Calculated properties

Compound, Symmetry, System, Theory, Remark, Result, measured
beta-InSe, No. 194, "+1.6% (0001) biaxial strain, out-of-plane dimension fixed", r2SCAN+D4, -, calculated band gap 0.6 eV, "unstrained InSe (P63/mmc): band gap = 1.34 eV (12 K, photoluminescence)"
Ir2Se3, No. 60, "(001) biaxial strain, ε = +3%", PBEsol, -, volume 19 Å³/atom, -
B7N8Sb, No. 187, -, PBE+D3, -, density of states within about 0.4 eV of the Fermi level 0.111 states/eV per atom, -
AsC2ClCo4, No. 187, 2 GPa, r2SCAN, -, change in volume -1.024 %, -
wurtzite AlP, P63mc, -, r2SCAN+D4, -, calculated band gap 2.3 eV, "AlP (F-43m): band gap = 2.49 eV (300 K, indirect)"
NbTa2Si6, C222, -, PBE, -, energy of formation -0.5 eV/atom, -
ordered Ge0.5Si0.5C, No. 164, -, HSE06@PBE, -, calculated band gap 1.8 eV, -
Br4Cl2Cs2Sn, No. 139, -, AM05, doubtful, hole mass (harmonic mean over directions) 1.292 m_e, -
CdI2-type HfSe2, -, -, LDA, -, volume 23 Å³/atom, -
N3NbTaV, No. 187, "P-6m2 ordered phase, 14% dissimilar pairs", r2SCAN, doubtful: it includes the strain energy of another functional's geometry, energy relative to the P3m1 order -0.182 meV/atom, -
MgNa2Sn, No. 194, "(0001) biaxial strain, ε = +1.5%", PBEsol, -, lowest optical phonon at the zone centre (negative if imaginary) 47.54 cm⁻¹, -
C6Nb2TaTi3, No. 10, -, r2SCAN, -, volume 11 Å³/atom, -
CoMnPdPt, No. 47, -, LDA (VWN), not the ground state, density of states within about 0.2 eV of the Fermi level 1.321 states/eV per atom; mean Fermi velocity 2.638 10⁵ m/s; spin polarisation near the Fermi level -27.57 %; largest spin moment on one atom 3.431 μB, -
Eu3In4Ir4, No. 217, -, PBE+U, -, energy of formation -0.3 eV/atom, -
antifluorite K2S, -, -, PBE, without LO-TO splitting, top optical phonon 161 cm-1, -
Hf5N8Si, No. 166, 15 GPa, PBEsol, -, change in volume -5.724 %, -
Zr6Au2Cu, C2/m, -, SevenNet-0 (machine-learned potential), -, energy of formation -0.3 eV/atom, -
Fe3IrNiPt, No. 99, -, SevenNet-l3i5 (machine-learned potential), not the ground state, elastic constant C11 194.0 GPa; elastic constant C12 283.6 GPa; elastic constant C13 126.8 GPa; elastic constant C33 262.5 GPa; elastic constant C44 109.8 GPa, -
Cu2Se4TiZn, No. 121, -, PET-MAD-S 1.6 (machine-learned potential), -, shear modulus (Hill average) 18.18 GPa; Young's modulus (Hill average) 50.05 GPa; elastic constant C11 82.53 GPa; elastic constant C12 63.02 GPa; elastic constant C13 58.60 GPa; elastic constant C33 82.77 GPa, -
Ga2Hg2Mn, No. 69, "(001) biaxial strain, ε = -1.2%", MACE-MPA-0 (machine-learned potential), not the ground state, volume 21 Å³/atom, -
LiTaY, No. 194, -, PET-OMat-S (machine-learned potential), -, bulk modulus 62 GPa, -
CrO8Ta2Zn2, No. 15, -, PBE+U, -, lattice constant a 19.61 Å; lattice constant b 6.004 Å; lattice constant c 5.287 Å; β of the conventional cell 91.40 °, -
PtSb2, No. 164, -, PBE+D3(BJ), -, bulk modulus 81 GPa, -
Hf3NbSi8, No. 21, -, PBE, -, volume 16 Å³/atom, -
Al2LaO6Y, No. 155, "uniaxial strain ∥ [0001]: -3%, transverse dimensions constant", HSE06@PBE, -, calculated smallest direct gap 6.685 eV, -
AlB5P6, No. 189, 6 GPa, PBE+D3(BJ), -, lattice constant a 5.710 Å; lattice constant c 6.026 Å; density 2.605 g/cm³; mean distance to the nearest neighbour 1.876 Å; shortest distance from P to its first shell of neighbours 1.788 Å; longest distance from P to its first shell of neighbours 1.905 Å, -
ordered Ba0.5Sr0.5TaO3, No. 123, +1.6% axial strain in the [100] direction, PET-MAD-S 1.6 (machine-learned potential), -, volume 13 Å³/atom, -
hexagonal close-packed Zr, -, -, optB88-vdW, doubtful, mean Fermi velocity 2.859 10⁵ m/s, -
NiPdPt2, No. 47, "uniaxial strain ∥ [010]: -3.6%, transverse dimensions constant", LDA, doubtful, "energy relative to the unstrained cell 19.28 meV/atom; uniaxial stress, positive in tension -13.07 GPa", -
body-centered cubic Ag, -, -, rev-vdW-DF2, -, density of states within about 0.2 eV of the Fermi level 0.287 states/eV per atom; mean Fermi velocity 13.72 10⁵ m/s; elastic constant C11 91.09 GPa; elastic constant C12 99.30 GPa; elastic constant C44 61.92 GPa, -
Cl4PdTl2, No. 123, -, PBEsol, -, energy of formation -0.8 eV/atom, -
CsInHf2O6, P4/mmm, at 6 GPa, PBE, -, volume 14 Å³/atom, -